Simulation summary

Crystal	Space group	System	expt.	Theory	Remark	Top optical phonon [cm⁻¹]
tetragonal intermetallic Ga<sub>2</sub>Al<sub>3</sub>Bi<sub>5</sub>	I-4m2, #119	-	-	r2SCAN	without LO-TO splitting	312
PtNiGeSi	Pmn21	-	-	PBEsol	without LO-TO splitting	446
GePtO4	I41md	-	-	SevenNet-l3i5 (machine-learned potential)	without LO-TO splitting	747
trigonal Ag<sub>2</sub>GaO<sub>4</sub>Sb	P-3m1, #164	-	-	MACE-MPA-0 (machine-learned potential)	without LO-TO splitting	576
monoclinic CdHgZn<sub>2</sub>Se<sub>4</sub> (cadmium mercury zinc selenide)	Cm, #8	-	-	PBEsol	without LO-TO splitting	210
trigonal As<sub>6</sub>C<sub>6</sub>Mn<sub>2</sub>Ru	P-31m, #162	-	-	HSE06	without LO-TO splitting	1164
V2Mn	I4/mmm	-1.5% biaxial strain in the (110) plane	-	HSE06	without LO-TO splitting	408
tetragonal InAlP<sub>2</sub> (indium aluminum phosphide)	P-4m2, #115	at 0.5 GPa	-	SevenNet-0 (machine-learned potential)	without LO-TO splitting	393
YVO4	I41/amd	+1% uniaxial strain along [001]	unstrained YVO4 (I41/amd): highest zone-centre phonon 891.1 cm⁻¹ (Raman)	r2SCAN	without LO-TO splitting	912
TiSi	Cmcm	-	-	PET-OMAD-S (machine-learned potential)	without LO-TO splitting	456
ZnAgVO4	I-4	-	-	PET-OMat-S (machine-learned potential)	without LO-TO splitting	806
NiZnGa	Amm2	-	-	r2SCAN	without LO-TO splitting	298
CdHgZn3S5	R3m	-	-	PBEsol	without LO-TO splitting	338
hexagonal ZnO (zinc oxide)	P6<sub>3</sub>mc, #186	-0.5% biaxial strain in the (11-20) plane	-	HSE06	without LO-TO splitting	581
KNa4CuO2Se	P4/mmm	-	-	PBEsol	without LO-TO splitting	654
rhombohedral Al<sub>3</sub>InNSb<sub>3</sub>	R3m, #160	-	-	SevenNet-0 (machine-learned potential)	without LO-TO splitting	593